First-principles data

## InGa2AlO6 [R3], ordered, space group R3, 77% unlike pairs
PET-OMAD-S (machine-learned potential) results
atomic volume: 10.1 A^3/atom

## anatase HfO2 [I41/amd]
MACE-MPA-0 (machine-learned potential) results
atomic volume: 14.2 A^3/atom
measured: HfO2 (P21/c): volume 11.53 Å³/atom (diffraction)

## ordered Sn0.2Si0.8C [P3m1], +1% (11-20) biaxial strain
GFN1-xTB (tight binding) results
E_strain: 3.146 meV per atom
average in-plane stress (tensile positive): 4.275 GPa

## ordered W0.5Mo0.5Ni [Pmm2], +1.6% (100) biaxial strain, out-of-plane dimension fixed
LAK results
remark: doubtful
mean magnitude of the group velocity on the Fermi surface: 3.347 10⁵ m/s

## SrTiO3 [R3m]
DFT-PBEsol results
remark: without LO-TO splitting
top zone-centre optical mode: 544 cm-1
measured: SrTiO3 (cubic perovskite, Pm-3m): highest zone-centre phonon 546 cm⁻¹ (earlier experimental reports)

## HfTaC2 [R-3m]
revPBE results
atomic volume: 11.9 A^3/atom

## TiTaRu2 [P4/mmm], +2% (110) biaxial strain, out-of-plane dimension fixed
AM05 results
DOS within ~0.2 eV of E_F: 0.821 states/eV per atom
mean magnitude of the group velocity on the Fermi surface: 3.401 10⁵ m/s
E_strain: 19.21 meV per atom
average in-plane stress (tensile positive): 10.15 GPa

## rock-salt tantalum monocarbide
PET-OMat-S (machine-learned potential) results
remark: without LO-TO splitting
top zone-centre optical mode: 518 cm-1

## zinc-blende AlP [F-43m]
DFT-PBE results
atomic volume: 20.9 A^3/atom

## GaS, sheet
PBE+D4 results
ionization potential: 6.27 eV

## Co3NiSi8 [C2/m], -1% strain applied along the [100] axis
DFT (LDA) results
DOS within ~0.4 eV of E_F: 0.283 states/eV per atom

## Ga3PNSb [P3m1]
PET-OMAD-S (machine-learned potential) results
K_0: 76 GPa

## Cs2CaSnBr6 [P4/mmm]
DFT-PBE results
theoretical band-gap energy: 1.33 eV

## Ti2Ta2Si3Ge [Pmm2]
rev-vdW-DF2 results
theoretical band-gap energy: 0.00 eV

## Sn3Si [P-4m2], -3% biaxial strain in the (100) plane
DFT (LDA) results
E_strain: 18.04 meV per atom
average in-plane stress (tensile positive): -3.028 GPa

## Pb2ZrGeN4 [Cm], -3% (100) biaxial strain
DFT (LDA) results
hole conductivity effective mass (directional harmonic mean): 0.596 m0
E_strain: 14.98 meV per atom
average in-plane stress (tensile positive): -5.190 GPa